{"formula": "monoclinic Si₂CGe", "sg": "Pm, No. 6", "xc": "GFN1-xTB (tight binding)", "mean atomic volume [A^3/atom]": 16.7}
{"formula": "monoclinic NaPdGa₈", "sg": "C2/m, No. 12", "xc": "DFT (PBEsol)", "remark": "doubtful", "mean atomic volume [A^3/atom]": 19.1}
{"formula": "tetragonal Co₂NiPt", "sg": "I4/mmm, No. 139", "xc": "DFT (PBEsol)", "mean atomic volume [A^3/atom]": 11.7}
{"formula": "monoclinic ZnTiWO₆", "sg": "Cm, No. 8", "case": "under uniaxial strain of +1% in the [100] direction", "xc": "PET-OMat-S+D3(BJ) (machine-learned potential)", "mean atomic volume [A^3/atom]": 12.0}
{"formula": "hexagonal RuCrCN", "sg": "P6̄m2, No. 187", "xc": "PET-OMat-S (machine-learned potential)", "mean atomic volume [A^3/atom]": 9.1}
{"formula": "B-phase VO₂", "xc": "DFT-LDA", "mean atomic volume [A^3/atom]": 10.8, "lab value": "volume 11.42 Å³/atom (diffraction)"}
{"formula": "monoclinic Fe₃CoPdNi", "sg": "Cm, No. 8", "case": "under uniaxial strain of +1.2% in the [001] direction", "xc": "EAM (force field)", "mean atomic volume [A^3/atom]": 12.1}
{"formula": "orthorhombic YAl₂GaN₄", "sg": "Cmmm, No. 65", "case": "biaxial ε∥ = +3%, (010) plane", "xc": "DFT (PBE)", "mean atomic volume [A^3/atom]": 10.8}
{"formula": "trigonal PbSiGe₂", "sg": "P3m1, No. 156", "xc": "DFT (PBEsol)", "mean atomic volume [A^3/atom]": 26.4}
{"formula": "rhombohedral La₂FeAlO₆", "sg": "R3̄, No. 148", "case": "biaxial ε∥ = -3%, (0001) plane", "xc": "DFT (PBEsol)", "mean atomic volume [A^3/atom]": 10.4}
{"formula": "L12 PdFe₃", "xc": "DFT-LDA", "mean atomic volume [A^3/atom]": 11.9, "lab value": "volume 13.91 Å³/atom (diffraction)"}
{"formula": "tetragonal Fe₃CoPtNi", "sg": "P4mm, No. 99", "case": "biaxial ε∥ = -0.5%, (001) plane", "xc": "DFT (PBEsol)", "mean atomic volume [A^3/atom]": 11.7}
{"formula": "orthorhombic ZrSi₂O₆", "sg": "C222, No. 21", "xc": "rigid-ion Morse (force field)", "mean atomic volume [A^3/atom]": 17.7}
{"formula": "tetragonal ordered W₀.₇₅Mo₀.₂₅O₃", "sg": "P4, No. 75", "case": "biaxial ε∥ = -3%, (100) plane", "xc": "DFT (PBEsol)", "mean atomic volume [A^3/atom]": 12.8}
{"formula": "cinnabar-type CdTe", "sg": "P3121", "case": "-0.75% biaxial strain in the (0001) plane", "xc": "DFT (PBE)", "mean atomic volume [A^3/atom]": 31.7, "lab value": "unstrained CdTe (F-43m): volume 34.01 Å³/atom (diffraction)"}
{"formula": "tetragonal Pb₃VO₅", "sg": "I4/mcm, No. 140", "xc": "SevenNet-l3i5 (machine-learned potential)", "remark": "doubtful: it relaxed to a cell whose proportions differ from the given one's by over 8%", "mean atomic volume [A^3/atom]": 16.0}